| crystal | symmetry | system | method | remark | result | experiment |
|---|---|---|---|---|---|---|
| Cu<sub>2</sub>Sb | Fm-3m | - | r2SCAN | - | density of states N(E) averaged over approximately E<sub>F</sub> ± 0.2 eV 0.361 states/eV per atom; avg. Fermi velocity v<sub>F</sub> 9.365 10⁵ m/s | - |
| LaRb<sub>3</sub>F<sub>6</sub> | C2/m | - | optB88-vdW | - | average volume per atom 22.9 A^3/atom | - |
| AlScPAs | Cm | - | HSE06 | - | D<sub>calc</sub> 3.031 g/cm3; average nearest-neighbor distance 2.448 Å; unit-cell parameter a 13.52 Å; lattice constant b 4.035 Å; unit-cell edge length c 7.235 Å; angle between the a and c axes of the conventional cell 99.16 deg | - |
| Mg<sub>4</sub>N<sub>2</sub>ClI | R-3m | - | r2SCAN+D4 | doubtful: it includes the strain energy of another functional's geometry | heat of formation -1.17 eV per atom | - |
| 6H-CdI<sub>2</sub> | P3m1 | - | rVV10 | - | calculated minimum direct energy gap 2.081 eV | CdI2 (P63mc): smallest direct gap = 3.8 eV (at an unstated temperature, by optical reflectivity, on a single crystal) |
| Ru3AuAl4 | Pmmm | - | PET-MAD-S 1.6 (machine-learned potential) | - | average volume per atom 13.8 A^3/atom | - |
| ScY4N5 | I4/m | - | HSE06 | - | calculated minimum direct energy gap 1.565 eV | - |
| Pb<sub>2</sub>SiC<sub>3</sub> | P3m1 | - | MS-PBEl | - | average volume per atom 16.2 A^3/atom | - |
| AlGaNAs | R3m | fixed GaAlNP cell | HSE06 | - | density of states N(E) averaged over approximately E<sub>F</sub> ± 0.2 eV 0.076 states/eV per atom | - |
| Ge<sub>2</sub>Sn<sub>3</sub>S<sub>7</sub>Se<sub>3</sub> | P3m1 | - | HSE06+D3(BJ) | - | calculated minimum direct energy gap 1.453 eV; direction-averaged hole mass m<sub>h</sub> (harmonic mean) 0.494 mₑ | - |
| SrAg<sub>4</sub>P<sub>2</sub> | R-3m | - | r2SCAN | - | density of states N(E) averaged over approximately E<sub>F</sub> ± 0.2 eV 0.070 states/eV per atom | - |
| MgSrBaP<sub>2</sub> | Cm | - | r2SCAN+D4 | - | low-frequency dielectric constant 14.9 | - |